| Formula | Symmetry | experiment | Functional | Result |
|---|---|---|---|---|
| SrPtSn4 | Cmcm | - | r2SCAN | ħω_p (intraband, unscreened) 4.49 eV; minimum Drude plasma frequency over polarization directions 4.11 eV; first (lowest) plasmon energy 13.49 eV; plasmonic figure of merit −ε′/ε″ at 633 nm 0.51; solar absorptivity of the opaque material 32 %; light transmittance τv of a 10 nm layer 21 % |
| LiCo2O4 | P2/m | - | r2SCAN+U | maximum sphere-projected spin moment 1.02 Bohr magnetons |
| MgIn6Sn5 | Cmmm | - | r2SCAN | imaginary part of the dielectric constant due to interband transitions at 3 eV 6.0; imaginary part of the dielectric constant due to interband transitions at 5 eV 1.3 |
| CuPO3 | C2/m | - | r2SCAN | first-neighbor distance r(P–O) 1.50 Å; first-neighbor distance r(Cu–O) 1.90 Å |
| Fr2PuO4 | I4/mmm | - | r2SCAN+U | distance to the convex hull 0.0 meV per atom; crystallographic density Dx 8.32 g/cm3 |
| KLiPaSe3 | P21/m | - | r2SCAN+rVV10 | occupation n_3p per K atom 6.0; centre of gravity of the occupied K 3p states with respect to the top of the valence band -14.56 eV; occupation n_6d per Pa atom 2.4; occupation n_5f per Pa atom 1.8; centre of gravity of the occupied Pa 5f states with respect to the top of the valence band -1.03 eV; occupation n_4p per Se atom 4.7 |
| La2ZnS4 | P21/m | - | r2SCAN | E(VB) − E(VB−1) 0.20 eV |
| HoNiGe3 | Cmmm | - | r2SCAN | average imaginary part of the interband relative permittivity (800–2500 nm) 26 |
| NbZn2In | P4/mmm | - | r2SCAN | first-neighbor distance r(Nb–Zn) 2.86 Å; first-neighbor distance r(Zn–In) 2.86 Å |
| V2RuGe | P21/m | - | r2SCAN | average imaginary part of the interband relative permittivity (800–2500 nm) 38 |
| Fe2WGa | Fm-3m | - | r2SCAN | occupation n_4p per Ga atom 2.7; gallium 4p band centre (filled states only, Fermi level at zero) -4.28 eV |
| RbVO(PO4) | P212121 | - | r2SCAN+U | absolute difference between majority- and minority-spin VBM energies 1.78 eV; energy of the other spin channel's band edge above the conduction band minimum 0.67 eV |
| Rb2MnFeCl6 | Immm | - | HSE06 | calculated direct band gap 3.59 eV |
| CsVF5 | C2/c | - | r2SCAN+U | Bader volume averaged over Cs sites 34.2 Å³; Bader volume averaged over V sites 6.6 Å³; Bader volume averaged over F sites 16.0 Å³ |
| Y2Ir2Ga3 | C2/m | - | r2SCAN | first-neighbor distance r(Ir–Ga) 2.55 Å; first-neighbor distance r(Y–Ir) 2.93 Å |
| Sc4AuC2P | P-6m2 | - | r2SCAN | occupation n_3d per Sc atom 1.7; occupation n_5d per Au atom 9.7; gold 5d band centre (filled states only, Fermi level at zero) -5.03 eV; occupation n_2p per C atom 3.5; carbon 2p band centre (filled states only, Fermi level at zero) -2.04 eV; occupation n_3p per P atom 4.0 |
| SrIn2SnCl6 | R3 | - | r2SCAN+rVV10 shifted to the HSE06 gap | n⊥c (λ = 589 nm) 2.14; RI at 589 nm (along c) 2.26 |
| ZnInGaSe3S | P1 | - | r2SCAN+rVV10 | C24 3.0 GPa; C25 0.1 GPa; C26 -1.0 GPa; C34 2.5 GPa; C35 2.6 GPa; C36 0.0 GPa |
| TlBa4SbO8 | Cmmm | - | r2SCAN | calculated VBM–CBM gap 2.51 eV |
| Li2PbTeO6 | R3 | - | r2SCAN | calculated smallest direct gap including spin–orbit coupling (SOC) 1.77 eV |
| CaYZnAl | P4mm | - | r2SCAN | shear modulus of elasticity 33.2 GPa; Young's modulus 81.2 GPa; Poisson ratio (ν) 0.22; crystallographic density Dx 3.82 g/cm3; bulk modulus 49.2 GPa; A^U 1.3 |
| C12H13Br2OP | Cc | - | r2SCAN+rVV10 | average Bader charge of C -0.19 e; average Bader charge of H 0.07 e; average Bader charge of P 3.15 e; average Bader charge of O -1.51 e; average Bader charge of Br -0.16 e |
| P4ON6 | Pnnm | - | r2SCAN shifted to the HSE06 gap | na(589 nm) 1.81; b-axis refractive index at 589 nm 1.79; RI at 589 nm (along c) 1.90 |
| GdNi2P2 | I4/mmm | - | r2SCAN | magnetic moment 0.00 μB/atom |
| CsThBS4 | P21/m | - | r2SCAN+rVV10 shifted to the HSE06 gap | long-wavelength limit of the optical refractive index n∞ 2.31; ion-clamped dielectric constant 5.34; refractive index at 589 nm 2.42; optical anisotropy Δn in the long-wavelength limit 0.105; 589 nm birefringence 0.139; Abbe's number 16 |
| Y4IrTe2Se | P2/m | - | r2SCAN+rVV10 | C44 48.0 GPa; C55 39.9 GPa; C66 39.6 GPa; C15 -11.2 GPa; C25 16.1 GPa; C35 -3.2 GPa |
| NaBeCl3 | P-1 | - | r2SCAN+rVV10 | occupation n_3p per Cl atom 5.5; centre of gravity of the occupied Cl 3p states with respect to the top of the valence band -1.32 eV |
| CsCl-type TlBr | Pm-3m | band gap 2.68 eV | r2SCAN | band gap Eg neglecting spin-orbit coupling (r2SCAN) 2.23 eV |
| Ho5Au2Bi | I4/mcm | - | r2SCAN | occupation n_5d per Ho atom 2.1; holmium 5d band centre (filled states only, Fermi level at zero) -1.90 eV; occupation n_5d per Au atom 9.5; gold 5d band centre (filled states only, Fermi level at zero) -5.23 eV; occupation n_6s per Bi atom 1.6; bismuth 6s band centre (filled states only, Fermi level at zero) -11.36 eV |
| LuScIn | P63/mmc | - | r2SCAN | density of electronic states at εF 0.91 per eV per atom |
| Ti2SbTe2 | R-3m | - | r2SCAN+rVV10 | heat of formation -0.67 eV per atom |
| LaNiRuP2 | I-4m2 | - | r2SCAN | avg. spin mag. moment per Ni (own + induced) 0.54 Bohr magnetons |